Calculated properties

compound; symmetry; case; method; remark; volume per atom [Å³/atom]; lab value
cubic Mo₅MgSe₈; F4̄3m, no. 216; -; HSE; -; 21.2; -
Ti2TaCu6; P6/mmm; at 4.5 GPa; PET-OMAD-S (machine-learned potential); -; 12.6; -
trigonal Mo₄Cr₂Nb₃; P3̄m1, no. 164; -; r²SCAN; -; 15.4; -
tetragonal AgRb₂Br₇; I4/mmm, no. 139; -; GGA-PBEsol; -; 34.1; -
rhombohedral Pb₃Pt₂Se₃Te₂; R3̄m, no. 166; -; GGA-PBEsol; -; 24.9; -
tetragonal Pt₁₂Rh₂Ir; I4/m, no. 87; at p = 20 GPa; SevenNet-0 (machine-learned potential); -; 14.4; -
LiTiPb2O6; R3; -1.5% uniaxial strain along [1-100]; GGA-PBEsol; -; 12.5; -
rhombohedral Sn₅Al₆; R3̄c, no. 167; -; MACE-MPA-0 (machine-learned potential); -; 25.8; -
monoclinic ordered Mg₀.₅Zn₀.₅MoO₄; P2, no. 3; -; PET-OMAD-S (machine-learned potential); -; 10.9; -
La4AsPTe2; Pmm2; -3% biaxial strain in the (001) plane; HSE; -; 30.0; -
hexagonal Au₂Sr; P6/mmm, no. 191; -; vdW-DF; -; 27.6; Au2Sr (Imma): volume 24.15 Å³/atom (diffraction)
cubic lanthanum hexaboride; Pm3̄m, no. 221; -; PET-OMat-S (machine-learned potential); -; 10.2; volume 10.26 Å³/atom (diffraction)
tetragonal In₂NP; P4/nmm, no. 129; at p = 2 GPa; r²SCAN; -; 17.6; -
L12 Mn₃Ge; Pm3̄m, no. 221; -; r2SCAN+rVV10; -; 13.4; -
monoclinic ZnAgSbSe₂; P2₁/m, no. 11; -; GGA-PBEsol; -; 24.5; -
tetragonal InCoRhTi; I4̄m2, no. 119; -; PET-OMat-S (machine-learned potential); -; 15.1; -
orthorhombic SnTa₃Si; Cmmm, no. 65; -; PET-OMat-S (machine-learned potential); -; 17.8; -
rhombohedral BeHg₂PbTe₄; R3m, no. 160; -; HSE; -; 34.4; -
trigonal ordered InP₀.₅As₀.₅; P3m1, no. 156; -; r²SCAN; -; 22.2; -
orthorhombic LuSe₅; Cmcm, no. 63; at p = 1.5 GPa; r2SCAN+D3(BJ); -; 25.4; -
PtNiCu3Al5; P4mm; -; GGA-PBEsol; -; 12.9; -
monoclinic NbCaBa₂S₆; C2/m, no. 12; at p = 1 GPa; PET-OMat-S (machine-learned potential); -; 25.7; -
rhombohedral SnGe₈C; R3m, no. 160; -; r²SCAN; -; 21.8; -
trigonal WSSe; P3m1, no. 156; ordered P3m1 structure with 13% unlike-atom pairs; GFN1-xTB (tight binding); doubtful: it relaxed to a cell whose proportions differ from the given one's by over 8%; 17.8; -